DFT results

Within r2SCAN, the (110) surface of Fe5CoNi4 [P4/mmm] (3.5 Å film) is found to have a density of electronic states g(E) within roughly 0.2 eV on either side of the Fermi level of 0.871 states/eV per atom, a spin polarization P close to the Fermi level of -72.69 % and a maximum local spin moment of 3.227 Bohr magnetons. Ag₂FeO₄Zn [#10] was studied in PBEsol+DMFT, where its largest long-lived d-shell local moment in the paramagnetic state equals 3.931 Bohr magnetons and its maximum short-time (τ = 0) d-shell moment equals 4.043 Bohr magnetons. A neutral Mg-on-Ir antisite in MgYIr4 [F-43m] (24-atom cell, from the pure elements) was studied in PBEsol, where its formation enthalpy equals -0.01 eV. the (100) ordered CsCl₀.₇₅Br₀.₂₅ surface [#139] (3.5 Å film) was studied in HSE06, where its computed direct gap Eg,dir equals 5.168 eV. Within LDA, Ba₂MgSi₄Zn₃ [#115] is found to have an enthalpy of formation of -0.34 eV atom⁻¹. Al₂GeS [#122] was studied in PBEsol, where its CBM effective mass equals 0.31 m_0. Within N12-SX, a film, in (110) orientation, of lithium chloride (LiCl) (about 12 Å thick) is found to have a computed energy band gap of 5.04 eV. Neutral N at an interstitial site (Nᵢ) in C₃Nb₃Ti [#160] (28-atom cell) was studied in PBEsol, where its density of electronic states g(E) within roughly 0.4 eV on either side of the Fermi level equals 0.341 states/eV per atom. AsGa₆P₅ [#146] was studied in B1WC, where its computed energy band gap equals 2.07 eV. Within LDA, the (100) AgI₂Rb surface [#119] (9.0 Å film) is found to have an electron affinity of 3.32 eV. Within PBEsol, the (112̄0) Cu₃Ni₂Pt surface [#156] (6.5 Å film) is found to have a total magnetic moment per atom of 0.19 Bohr magnetons per atom. Within rev-vdW-DF2, an I-on-Se substitution (I_Se) in HfS₂Se₂Ta [#164] (1 in 8) is found to have a density of electronic states g(E) within roughly 0.4 eV on either side of the Fermi level of 0.335 states/eV per atom. The neutral Ti self-interstitial (Tiᵢ) in titanium monotelluride (TiTe) [#129] (32-atom cell) was studied in rVV10, where its density of electronic states g(E) within roughly 0.4 eV on either side of the Fermi level equals 0.925 states/eV per atom. Within HISS, As substituting for Se in MgAg2SnSe4 [I-42m] (5% As) is found to have a total spin moment per cell of 1 Bohr magnetons and a maximum local spin moment of 0.396 Bohr magnetons. Ag₂Pt₄S₅Se [#8] was studied in evGW0@r2SCAN, where its computed energy band gap equals 0.26 eV. Within PET-OMat-S (machine-learned potential), Cd₄P₇Te [#1] (close pair) is found to have a pair binding energy (negative = bound) of -0.683 eV. An Al-on-In substitution (Al_In) (site 1 of 2) in Ag₂In [#189] (1 in 9) was studied in PBEsol (remark: doubtful: the k-mesh, or the interpolation on it, may be too coarse), where its density of electronic states g(E) within roughly 0.4 eV on either side of the Fermi level equals 0.286 states/eV per atom. the (112̄0) CrCsSe₂ surface [#166] (3.9 Å film) was studied in r2SCAN, where its mean NN distance equals 2.745 Å, its geometric slab thickness excluding atomic radii equals 3.142 Å and its shortest interatomic distance equals 2.433 Å. Within HSE06, the (100) facet of magnesium sesquicarbide (Mg₂C₃) [#58] (10.5 Å film) is found to have a surface energy γ of 1.43 J/m2. Within WC, Hf4Zr3C2N5 [I4mm] (remark: doubtful: it includes the strain energy of another functional's geometry) is found to have an enthalpy of formation of -1.90 eV atom⁻¹. the (010) NSSc₄ surface [#12] (6.7 Å film) was studied in BEEF-vdW (remark: doubtful: it includes the strain energy of another functional's geometry), where its surface energy γ equals 1.43 J/m2. the (101) Ga₄MnRu₅ surface [#123] (11.7 Å film) was studied in r2SCAN+rVV10 (remark: doubtful), where its electron work function equals 4.14 eV. In experiments on undoped PbSnO3 (Fd-3m), the band gap is 2.8 eV (powder, UV-vis diffuse reflectance). Within PBEsol0, a neutral vacancy on the O sublattice (V_O) (site 2 of 3) in lead metastannate (PbSnO₃) [#15] (40-atom cell) is found to have a computed maximum gap around the Fermi energy of 2.803 eV and a computed occupied-unoccupied gap of 2.803 eV. A Rh-on-Ta substitution (Rh_Ta) in double perovskite strontium aluminum tantalate (1 in 4) was studied in HSE06 (remark: doubtful: the run may have ended in a false, metastable or unconverged electronic or spin state), where its computed maximum gap around the Fermi energy equals 2.248 eV and its computed occupied-unoccupied gap equals 1.450 eV. Within r2SCAN, the (010) Al₅Co₆Ge surface [#65] (12.0 Å film) (remark: doubtful) is found to have a surface energy γ of 2.16 J/m2. The neutral Ta self-interstitial (Taᵢ) in Hf₂Se₇Ta₂Te [#6] (24-atom cell, from the pure elements) was studied in LDA (remark: doubtful: it includes the strain energy of another functional's geometry), where its formation enthalpy equals -0.40 eV. Within EAM (force field), the (110) Al₂CuPd surface [#225] (12.7 Å film) is found to have a surface energy γ of 1.06 J/m2. The (110) surface of ScNi2Ga [Fm-3m] (8.4 Å film) was studied in BEEF-vdW, where its electron work function equals 3.93 eV. Within r2SCAN, Ta2Al3 [Fdd2] is found to have a computed energy band gap of 0.00 eV. Within r2SCAN, F₆HgLiRb [#149] is found to have a density of electronic states g(E) within roughly 0.2 eV on either side of the Fermi level of 1.113 states/eV per atom. Within LDA, a neutral Hf interstitial in HfIrGa5 [P4/mmm] (28-atom cell, from the pure elements) (remark: doubtful: it includes the strain energy of another functional's geometry) is found to have a formation enthalpy of -0.60 eV. A Zn-on-Si substitution (Zn_Si) (8-fold site) in CaNi₄Si₆ [#121] (1 in 18) was studied in HSE06, where its substitution energy E_sub equals -0.31 eV.